Computed values

r²SCAN with HSE06 band edges run on tetragonal MgZn3S4 (I-42m, #121), S_i center, in the growth environment that most promotes this defect finished: formation energy ΔEf with the Fermi level at the center of the bandgap = 1.88 eV
r²SCAN with HSE06 band edges run on monoclinic CaTa2O(P4O13)(P2O7) (C2/m, #12), Gd_Ca center (remark: further charges may be stable) finished: 300 K emission peak width (FWHM) for capture of a VBM hole by the 0 charge state = 0.77 eV
r2SCAN run on Ba2LaTaO6 (C2/m), (11-1) surface, ending in O over LaTaO2, from the bulk band edges finished: E_vac − E_VBM = 5.27 eV
RPA+ on HSE06's orbitals run on MgO, Sc migration by the vacancy mechanism, rock-salt, on Mg's site, paired with a vacancy of Mg, charge -1 (remark: this method missed its lab check) finished: ΔEm for three-dimensional migration = 3.02 eV
r²SCAN+rVV10 with HSE06 band edges run on CdGaSbSe (R3m), Sb vacancy (remark: further charges may be stable) finished: zero-phonon transition energy for hole capture by the q = -3 defect = 0.62 eV, Franck–Condon shift for hole capture at charge -3 = 0.15 eV, ⟨ħω⟩ (h⁺ capture, initial q = -3) = 16 meV, Huang–Rhys factor (lower bound) for hole capture in the -3 charge state = 9.5, classical barrier for nonradiative hole capture in charge state -3 = 0.37 eV, Eem (radiative h⁺ capture, initial charge -3) = 0.47 eV
r²SCAN with HSE06 band edges run on monoclinic MgSiAsP (Cc, #9), C_P center finished: (0/-1) thermodynamic transition level above the valence band edge = 0.05 eV, (0/-1) thermodynamic transition level below the conduction band edge = 1.82 eV
HSE06 run on orthorhombic Mg3Nb2O8 (Cmce, #64), Va_O center, crystallographic site 8f, atomic coordinates (0, 0.24, 0.23) (remark: further charges may be stable) finished: (+2/0) thermodynamic transition level above the valence band edge = 4.36 eV, (+2/0) thermodynamic transition level below the conduction band edge = 1.75 eV, (0/-1) thermodynamic transition level above the valence band edge = 5.53 eV, (0/-1) thermodynamic transition level below the conduction band edge = 0.58 eV
r²SCAN+rVV10 with HSE06 band edges run on rhombohedral MgCdSe2 (R3m, #160), Va_Mg center finished: number of unpaired electrons (q = +2) = 0.00, number of unpaired electrons (q = -1) = 1, number of unpaired electrons (q = -2) = 0.00
HSE06 run on monoclinic ScAl7N8 (Cm, #8), (021) slab, ScAl3N4-terminated, with N beneath, from the bulk band edges finished: E_vac − E_VBM = 5.72 eV
r²SCAN+rVV10 run on Al2SnTe (I-42d), (110) surface, ending in Al2SnTe over Al2SnTe finished: E_surf = 0.68 J m⁻²
HSE06 run on MoSe1.5Te0.5 (P63/mmc), random alloy finished: calculated VBM–CBM gap = 1.35 eV [observed: MoSe1.5Te0.5 (alloy, P63/mmc): optical gap = 1.42 eV (1 layer, photoluminescence peak)]
r²SCAN with HSE06 band edges run on LiGeBO4 (I-4), Si on B's site, in the growth that favours it most finished: formation energy ΔEf with the Fermi level at the center of the bandgap = 0.48 eV
HSE06 run on tetragonal Cu2MgSiS4 (I-42m, #121), P_Si center (remark: further charges may be stable) finished: (+1/-1) thermodynamic transition level above the valence band edge = 1.83 eV, (+1/-1) thermodynamic transition level below the conduction band edge = 1.15 eV, (-1/-3) thermodynamic transition level above the valence band edge = 2.56 eV, (-1/-3) thermodynamic transition level below the conduction band edge = 0.41 eV
r²SCAN+rVV10 run on monoclinic C9H4MnN2O4 (P21/c, #14), (10-2) slab, OH-terminated, with H beneath finished: perpendicular relaxation of the outermost oxygen atoms away from the slab's central plane = 0.01 Å, perpendicular relaxation of the outermost hydrogen atoms away from the slab's central plane = -0.01 Å
r²SCAN+rVV10 with HSE06 band edges run on 2H-tungsten(IV) sulfide, P_i center finished: (0/-1) thermodynamic transition level above the valence band edge = 0.09 eV, (0/-1) thermodynamic transition level below the conduction band edge = 1.48 eV
r2SCAN run on olivine-type magnesium thioaluminate, (100) slab, Mg-terminated, with 2 S beneath finished: perpendicular relaxation of the outermost magnesium atoms away from the slab's central plane = -1.38 Å